Calculated properties

| Compound | Space group | System | Functional | Remark | Result | measured |
|---|---|---|---|---|---|---|
| FePdCu2 | P4mm | - | r²SCAN+rVV10 | - | volume 12.5 Å³ per atom | - |
| rhombohedral Rb3K2AgSb2 | R-3m | - | r²SCAN+SOC | - | calculated band gap 1.11 eV | - |
| monoclinic Zr2PSeS | P2/m | - | r²SCAN+D3(BJ) | - | formation energy -1.66 eV per atom | - |
| orthorhombic GdPdZn2Al | Imm2 | - | DFT (PBEsol) | without LO-TO splitting | highest zone-center phonon frequency 275 cm⁻¹ | - |
| orthorhombic MgRuGa | Cmcm | - | DFT (PBEsol) | - | volume 15.5 Å³ per atom | - |
| rhombohedral Ra2AsI | R-3m | -3% uniaxial deformation along [11-20], cell otherwise fixed | DFT (r2SCAN) | without LO-TO splitting | highest zone-center phonon frequency 136 cm⁻¹ | - |
| rhombohedral Ta2W4Mo | R-3m | - | hybrid DFT (HSE06) | - | elastic constant C33 416.0 GPa; elastic constant C44 157.5 GPa; Poisson's ratio (Hill average) 0.298; longitudinal speed of sound in a polycrystal 5.188 km/s; transverse speed of sound in a polycrystal 2.783 km/s; elastic Debye temperature 365.0 K | - |
| tetragonal Ni2Al | I4/mcm | 8 GPa | hybrid DFT (HSE06) | without LO-TO splitting | highest zone-center phonon frequency 560 cm⁻¹ | - |
| PtGeSe2Te2 | P-1 | - | r²SCAN+rVV10 | doubtful: it relaxed to a cell whose proportions differ from the given one's by over 8% | bulk modulus 35 GPa | - |
| orthorhombic In5Sn | Cmmm | - | hybrid DFT (HSE06) | - | formation energy 0.03 eV per atom | - |
| orthorhombic Si2CSn | Fmm2 | - | DFT (PBEsol) | - | shear modulus (Hill average) 52.37 GPa; Young's modulus (Hill average) 133.8 GPa; Poisson's ratio (Hill average) 0.277; longitudinal speed of sound in a polycrystal 6.367 km/s; transverse speed of sound in a polycrystal 3.534 km/s; elastic Debye temperature 443.1 K | - |
| tetragonal Mg2LaPt2 | I4/mmm | - | vdW-DF-cx | - | density of states within about 0.2 eV of the Fermi level 0.439 states/eV per atom | - |
| KTe | P63/mmc | - | Hartree-Fock | - | volume 49.1 Å³ per atom | volume 42.70 Å³/atom (diffraction) |
| tetragonal IrCoNi2Si2 | P4mm | - | SevenNet-l3i5 (machine-learned potential) | - | formation energy -0.53 eV per atom | - |
| orthorhombic In3GaAs4 | Amm2 | - | DFT (r2SCAN) | - | formation energy -0.39 eV per atom | - |
| tetragonal Ti3FeRh2 | P4/mmm | - | HSEsol | - | calculated band gap 0.00 eV | - |
| trigonal RhIr | P-3m1 | - | DFT (r2SCAN) | - | volume 14.0 Å³ per atom | - |
| LiCa2AlO4 | I-42m | - | r²SCAN+D3(BJ)-ATM | - | mean electronic relative permittivity 2.936; long-wavelength refractive index (mean over directions) 1.713; birefringence (extraordinary less ordinary index) 0.029 | - |
| Ag4Au2TaNbS8 | P-4m2 | -3% biaxial strain in the (001) plane, other dimensions held | SevenNet-0+D3(BJ) (machine-learned potential) | - | energy relative to the unstrained cell 9.921 meV/atom; mean in-plane stress, positive in tension -2.324 GPa | - |
| orthorhombic V2Pd | Fmmm | - | hybrid DFT (HSE06) | - | formation energy -0.21 eV per atom | - |
| trigonal Hf2NbC3 | P-3m1 | uniaxial strain ε = -0.8% along [0001] | DFT (r2SCAN) | - | lowest optical phonon at the zone centre (negative if imaginary) 119.0 cm⁻¹ | - |
| trigonal MgCd2STe2 | P3m1 | - | PBEsol+SOC | - | elastic Debye temperature 184.5 K | - |
| rhombohedral Al4BSb5 | R3m | - | TM | - | calculated band gap 0.00 eV | - |
| SrMg3O4 | Pm-3m | - | DFT (PBEsol) | - | calculated band gap 2.03 eV | - |